Crystal & Symmetry & System & Method & Result & measured \\
\hline
Tl2Ga2SeTe3 & Fmm2 & +1.5% uniaxial strain along [100] & DFT (PBEsol) & largest Tl–ligand distance in the first coordination shell 3.512 Å; average strain perpendicular to the loading direction -0.408 % & - \\
NaLiTa$_{2}$O$_{6}$ & #123 & - & DFT (PBE) & calculated electronic band gap 2.42 eV & - \\
magnesium tin nitride & #156 & - & DFT (r2SCAN) & volume 14.0 Å3/atom & - \\
alpha-quartz GeO2 & P3221 & - & DFT (PBE) & Hill shear modulus 25.14 GPa; polycrystalline Young's modulus (Hill) 62.50 GPa; stiffness matrix element C11 60.76 GPa; stiffness matrix element C12 24.84 GPa; stiffness matrix element C13 25.48 GPa & C11 64 GPa (single crystal, Brillouin scattering), C12 22 GPa (single crystal, Brillouin scattering), C13 32 GPa (single crystal, Brillouin scattering); GeO2 (amorphous, vitreous): shear modulus 18.1 GPa (298 K), Young's modulus 43.3 GPa (298 K) \\
Eu$_{3}$PBi & #187 & on the lattice of Ba3PBi & DFT (r2SCAN) & magnetic moment 4.20 μB per atom & - \\
Li$_{3}$Ag$_{3}$PAs & #156 & +1% uniaxial strain along [0001] & DFT (PBEsol) & length of lattice vector a 4.381 Å; c-axis lattice parameter 7.895 Å; ρ 5.698 g/cc; avg. NN distance r$_{NN}$ 2.581 Å; distance from silver to the closest atom in its first coordination shell 2.532 Å; largest Ag–ligand distance in the first coordination shell 2.951 Å & - \\
ordered Cd$_{0.2}$Zn$_{0.8}$S & #160 & - & PW91 & ΔE$_{f}$ -0.89 eV atom⁻¹ & - \\
cinnabar-type mercuric selenide & - & +3% biaxial strain in the (10-10) plane & DFT (PBEsol) & calculated direct gap E$_{g}$,dir 0.650 eV & unstrained HgSe (F-43m): band gap 0.0 eV (zero-gap material) \\
Ga$_{3}$AlAs$_{2}$P$_{2}$ & #156 & - & PET-MAD-S 1.6 (machine-learned potential) & volume 21.6 Å3/atom & - \\
SnSi$_{2}$O$_{6}$ & #21 & +1% uniaxial strain along [010] & PET-OMat-S (machine-learned potential) & E$_{strain}$ 0.260 meV/atom; uniaxial normal stress (compression negative) 0.505 GPa & - \\
germanium(IV) sulfide & - & 2D slab & HSEsol & calculated electronic band gap 2.60 eV & - \\
Hf$_{2}$CAs & #166 & - & DFT (r2SCAN) & density of states within about 0.2 eV of the Fermi energy 0.314 states/eV per atom; average band velocity magnitude at E$_{F}$ 6.671 10⁵ m/s & - \\
antifluorite distrontium silicide & - & - & DFT (PBE) & Hill shear modulus 17.76 GPa; polycrystalline Young's modulus (Hill) 44.25 GPa; stiffness matrix element C11 65.63 GPa; stiffness matrix element C12 10.70 GPa; stiffness matrix element C44 13.17 GPa & - \\
ordered Ge$_{0.25}$Sn$_{0.75}$O$_{2}$ & #143 & - & DFT (PBEsol) & ρ 3.492 g/cc; avg. NN distance r$_{NN}$ 1.853 Å; length of lattice vector a 5.513 Å; c-axis lattice parameter 10.06 Å; average distance from the Sn site to its 4 nearest neighbors 1.942 Å & - \\
Ag$_{4}$HfSe$_{2}$S$_{2}$ & #113 & - & DFT (LDA) & calculated direct gap E$_{g}$,dir 1.520 eV & - \\
ZrGeSiO$_{6}$ & #3 & - & rigid-ion Morse (force field) & volume 19.0 Å3/atom & - \\